{"compound": "Sr2FeGaO5 (strontium iron gallium oxide)", "space_group": "Fmmm", "method": "PBE+U", "volume [Å³ per atom]": 14.1}
{"compound": "Ba2NiWO6", "space_group": "Fm-3m", "method": "MACE-MPA-0 (machine-learned potential)", "longitudinal speed of sound in a polycrystal [km/s]": 5.386, "transverse speed of sound in a polycrystal [km/s]": 3.005, "elastic Debye temperature [K]": 415.3}
{"compound": "zirconium monosulfide", "space_group": "P63/mmc", "method": "DFT-PBE", "remark": "doubtful", "mean Fermi velocity [10⁵ m/s]": 3.585}
{"compound": "CrMoO6 (chromium molybdenum oxide)", "space_group": "P4/mmm", "method": "PET-OMat-S (machine-learned potential)", "lowest optical phonon at the zone centre (negative if imaginary) [cm⁻¹]": -268.7}
{"compound": "InGaAlAs3 (indium gallium aluminum arsenide)", "space_group": "Pmm2", "method": "revPBE+SOC", "calculated band gap [eV]": 0.46}
{"compound": "Hf2N2S", "space_group": "P-3m1", "method": "DFT (r2SCAN)", "calculated band gap [eV]": 1.19}
{"compound": "24R-silicon carbide", "space_group": "R3m", "expt.": "volume 10.37 Å³/atom (24-layer polytype, diffraction)", "method": "PET-MAD-S 1.6+D3(BJ) (machine-learned potential)", "volume [Å³ per atom]": 10.2}
{"compound": "In2AlN3 (indium aluminum nitride)", "space_group": "P-3m1", "system": "8 GPa", "method": "HSE06@PBE", "calculated smallest direct gap [eV]": 2.288}
{"compound": "RbYCdN2 (rubidium yttrium cadmium nitride)", "space_group": "P222", "system": "under biaxial strain of -2.4% in the (100) plane", "method": "DFT-PBEsol", "mean electron mass [electron masses]": 0.31}
{"compound": "Mn3PtN (manganese platinum nitride)", "space_group": "P-4m2", "system": "under biaxial strain of -2.4% in the (001) plane", "method": "DFT-PBEsol", "density of states within about 0.4 eV of the Fermi level [states/eV per atom]": 0.861, "largest spin moment on one atom [μB]": 2.569, "energy relative to the unstrained cell [meV/atom]": 15.79, "mean in-plane stress, positive in tension [GPa]": -9.812}
{"compound": "ScAlN2", "space_group": "P4/mmm", "method": "DFT (r2SCAN)", "volume [Å³ per atom]": 10.0}
{"compound": "ordered Cd0.5Zn0.5Sc2O4", "space_group": "F-43m", "method": "DFT-PBEsol", "elastic constant C44 [GPa]": 79.13, "Poisson's ratio (Hill average)": 0.320, "longitudinal speed of sound in a polycrystal [km/s]": 7.214, "transverse speed of sound in a polycrystal [km/s]": 3.712, "elastic Debye temperature [K]": 534.9}